| Crystal | Symmetry | System | measured | Functional | Remark | Result |
|---|---|---|---|---|---|---|
| 3C-SiC | F-43m | N substituting for C, 3.7% N | - | PBE | - | unit cell dimension a 4.370 Å; mean dopant–neighbour distance over the 4 closest atoms 1.923 Å; relative change in volume per atom -0.510 % |
| monoclinic NbTaCr$_{2}$Se$_{8}$ | Pm | - | - | LDA | - | magnetic moment 0.40 μB/atom |
| TiReS4 | - | Bi substituting for Re in a sheet, under -0.75% of biaxial strain in its plane, 25% Bi | - | PBEsol | doubtful: the average over energy may be far from the value at the Fermi level itself, and can even change the other way | electronic DOS in a window of about ±0.4 eV centered on the Fermi energy 0.360 states/eV per atom |
| CuAu-type PtNi | - | (1 1 0) face, 3.8 Å film | - | LDA | doubtful: it includes the strain energy of another functional's geometry | γ$_{surf}$ 2.93 J/m² |
| trigonal ordered In$_{0.5}$Al$_{0.5}$As | P3m1 | (11$\bar{2}$0) face, 4.1 Å film | - | HSEsol | - | calculated E$_{g}$^dir 2.662 eV |
| Al3Cu | Pm-3m | - | - | PBEsol | - | atomic volume 14.8 Å³/atom |
| Ni3Sn-type InTi$_{3}$ | - | $\mathrm{Ag_{In}}$ center, 1 in 6 | - | LDA | doubtful: it includes the strain energy of another functional's geometry | substitution energy 1.13 eV |
| wurtzite MgSe | - | (11$\bar{2}$0) face, 10.6 Å film | - | r2SCAN | - | average nearest-neighbor distance ⟨d$_{NN}$⟩ 2.527 Å; extent of the slab's atomic coordinates along the surface normal 8.697 Å; shortest nearest-neighbor distance 2.485 Å |
| Cu2InGaO4 | P-3m1 | (10-10) surface, 8.2 Å film | - | rSCAN | - | E$_{vac}$ − E$_{VBM}$ 5.10 eV |
| cubic ordered SrSe$_{0.75}$S$_{0.25}$ | Pm$\bar{3}$m | - | - | PBEsol | doubtful: it includes the strain energy of another functional's geometry | E$_{f}$ -2.09 eV per atom |
| ZrTa2C3 | P-3m1 | (10-10) surface, 11.0 Å film | - | vdW-DF-cx | - | electronic DOS in a window of about ±0.2 eV centered on the Fermi energy 0.277 states/eV per atom |
| trigonal HfSTe | P3m1 | freestanding sheet, 5 layers | - | PBE+D3(BJ) | - | electronic DOS in a window of about ±0.2 eV centered on the Fermi energy 0.225 states/eV per atom |
| orthorhombic AgCsCl$_{2}$ | - | - | a = 4.376, b = 19.186, c = 5.685 Å (on the paper's own axes) | PBE | - | unit cell dimension a 4.465 Å; unit-cell edge length b 19.52 Å; c-axis lattice parameter 5.772 Å; density 4.115 g/cm³; average nearest-neighbor distance ⟨d$_{NN}$⟩ 2.819 Å; shortest nearest-neighbor distance 2.543 Å |
| monoclinic ordered In$_{0.5}$Ga$_{0.5}$Se | Pm | - | - | PBE+D3(BJ) | - | conduction-band effective mass 0.09 m_0 |
| α-GaCuO$_{2}$ | - | (11$\bar{2}$0) face, 7.4 Å film | - | optB88-vdW | - | E$_{vac}$ − E$_{VBM}$ 4.90 eV |
| triclinic InAl$_{3}$P$_{2}$As$_{2}$ | P1 | - | - | PBE | - | conduction-band effective mass 0.36 m_0 |